How well do first-principles methods describe C6H6NNaO3S (P21/c)?

Volume
- calculated, r2SCAN+rVV10: 10.46 Å³/atom
- lab: 10.87 Å³/atom (120 K, diffraction)
- lab: 11.04 Å³/atom (298 K, diffraction)